DFT results

Calculations on defect chalcopyrite CdAl2S4 (I-4) with HSE06+D3 yield a volume per atom of 21.8 Å3/atom. Measurements on it find a volume of 22.82 Å³/atom (diffraction).

Calculations on tetragonal F4MgTl2 (No. 139) with r²SCAN+rVV10 yield a magnetic moment of 0.00 μ_B/atom.

Calculations on CuBe2AlTe4 (I-42m) with HSE06 yield a calculated E_g^dir of 2.45 eV.

Calculations on orthorhombic AgNbSe3 (No. 63) with r2SCAN yield a calculated electronic band gap of 0.00 eV.

With PET-MAD, on structures that it relaxed and DFT didn't, we obtain for orthorhombic LaPtZn(210) surface (No. 62) (remark: on (210), nearest to La and Pt) a dissociative adsorption energy of CH4 with fragments on neighboring sites, relaxed and evaluated with a machine-learned potential of 0.01 eV.

With VASP (PBE) and PyCCE, we obtain for 3C-SiC:NV⁻ (2.4% C-13, 3.5% Si-29) at an applied strain of (−1, −1, 0)% an A_iso(¹³C, C1) of 45.4 MHz, an average number of nuclear-spin memories per center of 0.579 and a free-induction decay time T_2* of 1.86 µs.

With r²SCAN+rVV10, we obtain for trigonal BiO6SbSr (No. 149) a volume per atom of 15.1 Å3/atom.

With r²SCAN+rVV10, we obtain for hexagonal CsInO2 (No. 194) a magnetic moment of 0.00 μ_B/atom.